Calculated properties

Q: What does DFT (PBEsol) give for RbRe2O6 (Fd-3m)?
A: The theoretical VBM–CBM gap is 0.00 eV.

Q: What does optB88-vdW give for MnCl₂ (manganese dichloride) (C2/m)?
A: The theoretical VBM–CBM gap is 1.85 eV.

Q: What does GW (G0W0@PBEsol) give for Sc₂O₃ (scandium(III) oxide) (R3̄c)?
A: The theoretical VBM–CBM gap is 6.44 eV.
When Sc2O3 (Ia-3) is measured, the band gap is 5.9 eV (single crystal).

Q: What does GW (G0W0@LDA) give for HfO₄Zr (P4̄m2) (cell parameters taken from ZrTiO₄)?
A: The theoretical VBM–CBM gap is 6.01 eV.

Q: What does mBJ give for Cd₂GeO₆Ti (R3) (biaxially strained by +2% in the (0001) plane)?
A: The theoretical VBM–CBM gap is 3.68 eV.

Task: estimate the HSE06@PBE result for CdSSeZn (P3m1) (biaxially strained by +1.2% in the (0001) plane).
Answer: theoretical VBM–CBM gap 2.00 eV
In the lab, Cd0.5Zn0.5S0.5Se0.5 (wurtzite, P63mc) shows a band gap of 2.43 eV (film, 300 K, optical transmission).

Q: What does PBE+D3 give for Al₃InP₄ (P4̄3m) (biaxially strained by +0.5% in the (001) plane)?
A: The theoretical VBM–CBM gap is 1.76 eV.

Task: estimate the PBE+D3(BJ) result for In₂NP (P4̄m2) (cell parameters taken from In₂NAs).
Answer: theoretical VBM–CBM gap 0.00 eV

Task: estimate the HSE06 hybrid DFT result for GeO₄Si (Cmmm).
Answer: theoretical VBM–CBM gap 4.37 eV

Task: estimate the PW91 result for InNb₃ (Pm3̄n).
Answer: theoretical VBM–CBM gap 0.00 eV
In experiments on it, the band gap is 0 eV (a metal, no gap).

Task: estimate the rev-vdW-DF2 result for Bi₂S₃ (bismuth trisulfide) (R3̄m) (biaxially strained by -1.5% in the (0001) plane).
Answer: theoretical VBM–CBM gap 0.68 eV
In experiments on unstrained Bi2S3 (phase not stated), the band gap is 1.3 eV (direct, approximate).

Task: estimate the LDA+SOC result for BLaPt₃ (P6/mmm) (biaxially strained by +0.8% in the (0001) plane).
Answer: theoretical VBM–CBM gap 0.00 eV

Q: What does GW (G0W0@PBEsol) give for GeO₃Sn (Amm2)?
A: The theoretical VBM–CBM gap is 2.81 eV.

Task: estimate the PBEsol0 result for Pb₂SeSnTe₂ (Imm2).
Answer: theoretical VBM–CBM gap 1.10 eV

Q: What does mBJ give for GeO₁₂Si₄Sn (C2) (biaxially strained by +2% in the (001) plane)?
A: The theoretical VBM–CBM gap is 5.69 eV.

Task: estimate the DFT (PBEsol) result for cubic perovskite calcium metastannate (P = 2.5 GPa) (remark: doubtful).
Answer: theoretical VBM–CBM gap 1.81 eV
Experiment gives CaSnO3 (orthorhombic perovskite, Pnma) at ambient pressure a band gap of 4.4 eV.